Simulation summary

Sc3AlTe6 (space group R-3) by DFT-r2SCAN => elastic stiffness c33 77.03 GPa, elastic stiffness c44 26.67 GPa, mixing energy relative to Sc2Te3 and Al2Te3 in the R-3 structure 22.70 meV/atom, Voigt-Reuss-Hill Poisson ratio ν_VRH 0.228, polycrystalline longitudinal sound velocity 3.744 km/s, transverse sound velocity vt of the polycrystalline aggregate 2.222 km/s
monoclinic In2Al5As7 (space group Cm, monoclinic) by HLE17 => theoretical largest energy gap near the Fermi level 1.452 eV, theoretical E_gap (HOMO-LUMO) 1.452 eV
SrRhGe3 (space group I4mm), neutral Ge vacancy (4-fold site), 25-atom cell, from the pure elements by optB86b-vdW (remark: doubtful: it includes the strain energy of another functional's geometry) => formation energy 1.83 eV
hexagonal Zr2NiP2 (11-20) surface (space group P63/mmc, hexagonal), 5.6 Å thick film by DFT-HSE06 (remark: doubtful: it includes the strain energy of another functional's geometry) => surface energy γ 2.10 J m-2
tetragonal Pt2Sn (100) surface (space group I4/mmm, tetragonal), 5.9 Å thick film by DFT-HSE06 => theoretical energy band gap 0.00 eV
orthorhombic IrCo5Al6 (010) surface (space group Cmmm, orthorhombic), 12.1 Å thick film by HISS => theoretical energy band gap 0.00 eV
monoclinic Y3Zn2Ga (space group C2/m, monoclinic) by DFT-r2SCAN => theoretical energy band gap 0.00 eV
tetragonal MgLaY (space group I4mm, tetragonal) by DFT-r2SCAN => N(E) within ~0.4 eV of EF 1.164 states/eV per atom
rhombohedral ordered YP0.8Sb0.2 (space group R-3m, rhombohedral) by DFT-r2SCAN => formation energy per atom -1.78 eV/atom
tetragonal CaSnS2 (100) surface (space group P4/nmm, tetragonal), 8.1 Å thick film by MACE-MPA-0 (machine-learned potential) => surface energy γ 0.37 J m-2
monoclinic ZnWO4 (space group P2/c, monoclinic), silver replacing zinc, 1 of 4 replaced by DFT-HSE06 => theoretical largest energy gap near the Fermi level 1.809 eV, theoretical E_gap (HOMO-LUMO) 1.552 eV, total spin moment ms of the cell 1 μ_B, largest local spin magnetic moment μ_spin 0.566 μ_B
orthorhombic ordered Ta0.5Nb2.5GaN (space group Amm2, orthorhombic) by PET-OMat-S (machine-learned potential) => formation energy per atom -0.70 eV/atom
tetragonal Ir3Si (space group I4/mcm, tetragonal), bismuth replacing silicon, Bi doping level: 25% by DFT-HSE06 (remark: doubtful: the average over energy may be far from the value at the Fermi level itself, and can even change the other way) => N(E) within ~0.4 eV of EF 0.371 states/eV per atom
hexagonal C40 TiSi2, cadmium replacing silicon, Cd doping level: 16.7% by r2SCAN+SOC => N(E) within ~0.4 eV of EF 0.607 states/eV per atom
tetragonal YbRu2Ge2 (100) surface (space group I4/mmm, tetragonal), 10.5 Å thick film by DFT-r2SCAN (remark: doubtful: the average over energy may be far from the value at the Fermi level itself, and can even change the other way) => N(E) within ~0.2 eV of EF 2.085 states/eV per atom
monoclinic Zr2Ti3Ge4 (100) surface (space group P21/c, monoclinic), 13.0 Å thick film by SOGGA => E_vac − EF 4.70 eV
BaIrP (space group Cmce), (001) surface, 15.4 Å film by DFT-PBEsol => surface energy γ 1.51 J m-2
TaCo (space group Cmcm), (010) surface, 8.3 Å film by SOGGA => N(E) within ~0.2 eV of EF 1.167 states/eV per atom
orthorhombic Ba2MgAs2 (space group Cmc21, orthorhombic), strontium replacing barium (7-fold site), 1 of 12 replaced by DFT-r2SCAN => lattice constant a 4.589 angstrom, b 17.42 angstrom, c lattice constant 8.115 angstrom, ⟨dNN⟩ (dopant site, 7-fold coordination) 3.281 angstrom, per-atom volume change ΔV/V0 -1.014 %
monoclinic NbRh (space group P2/m, monoclinic), gold replacing rhodium (site 2 of 2), 1 of 12 replaced by DFT-HSE06 => substitutional energy 0.69 eV
Ge3C (space group R-3m), (11-20) surface, 9.1 Å film by DFT (LDA) => theoretical energy band gap 0.00 eV
Sn3PO4F3 (space group P1), S substituting for O (1-fold site), 1 in 12 by DFT-HSE06 => theoretical largest energy gap near the Fermi level 4.317 eV, theoretical E_gap (HOMO-LUMO) 4.317 eV [lab value: undoped Sn3PO4F3 (R3): band gap = 4.31 eV (powder, 295 K, diffuse reflectance)]
orthorhombic Mg4SnSe5 (space group Imm2, orthorhombic) by DFT-r2SCAN => CBM effective mass 0.73 m0
rhombohedral YInSe3 (space group R3m, rhombohedral) by PET-MAD-S 1.6+D3(BJ) (machine-learned potential) => formation energy per atom -1.44 eV/atom